Calculated properties

According to MACE-MPA-0 (machine-learned potential), Ca2Si3O8 (space group C2/m) has a lowest zone-centre optic mode frequency (negative when imaginary) of 134.5 cm-1. According to DFT-LDA, SnU (space group P6$_3$/mmc) (remark: doubtful: it includes the strain energy of another functional's geometry) has an E − E(P4/mmm) of 416.8 meV per atom. At the r2SCAN meta-GGA level, NbVPt14 (space group Imm2) shows a V/N of 15 Å³/atom. At the r2SCAN+D3(BJ) level, C$_{24}$H$_{20}$Si (space group P$\bar{4}$2$_1$c) (-1% (110) biaxial strain) (remark: doubtful: the cell isn't fully relaxed) shows a V/N of 9 Å³/atom. When unstrained C24H20Si (P-421c) is measured, the volume is 10.29 Å³/atom (293 K, diffraction). At the r2SCAN meta-GGA level, Ni$_7$Ge$_4$ (space group Imm2) shows a V/N of 12 Å³/atom. According to HSE06 hybrid DFT, Hg$_2$ZnMgTe$_4$ (space group I$\bar{4}$2m) (+1% (001) biaxial strain) has a calculated energy gap of 1.1 eV. At the DFT (PBEsol) level, TiTaRu2Al4 (space group P4mm) shows a density of electronic states g(E) within roughly 0.2 eV on either side of the Fermi level of 0.690 states/eV per atom. According to DFT (PBEsol), NaKPH (space group P3m1) (uniaxial strain ∥ [11$\bar{2}$0]: +1.5%) has a calculated energy gap of 1.1 eV. According to r2SCAN meta-GGA, hexagonal gadolinium(III) oxide (+0.8% (11$\bar{2}$0) biaxial strain) has a net magnetic moment μ of 2.8 μ_B/atom. At the HSE06 hybrid DFT level, AlSiGe$_2$C$_3$N (space group Pm) shows an electron band mass of 0.36 m_0. According to r2SCAN meta-GGA, Ti2CN (space group C2/m) has a density of electronic states g(E) within roughly 0.2 eV on either side of the Fermi level of 0.312 states/eV per atom. At the DFT (PBEsol) level, NiGeO2 (space group P1) (at 6 GPa) shows a V/N of 10 Å³/atom. According to r2SCAN meta-GGA, W$_3$HfN$_4$ (space group C2/m) has a calculated density of 15.51 g/cm3, an average nearest-neighbour interatomic distance of 2.185 Å, a lattice constant a of 12.60 Å, a b lattice parameter of 2.915 Å, a cell parameter along the c axis of 4.980 Å and a β angle of the conventional unit cell of 113.1 °. At the DFT (PBEsol) level, Sn$_2$Rh (space group I4/mcm) (-1% (001) biaxial strain) (remark: doubtful) shows an E(ε) − E(0) of 2.949 meV per atom. At the DFT (PBEsol) level, Co$_3$N$_2$ (space group I4/mmm) shows a density of electronic states g(E) within roughly 0.2 eV on either side of the Fermi level of 0.822 states/eV per atom, a degree of spin polarisation around E$_F$ of -57.22 % and a largest atomic spin magnetic moment of 0.806 μ_B. At the r2SCAN meta-GGA level, Ti$_2$ZrAl$_4$O$_{12}$ (space group R$\bar{3}$) (uniaxial strain ∥ [11$\bar{2}$0]: -3%) (remark: doubtful) shows a hole eff. mass (directional harmonic avg.) of 1.035 m_0.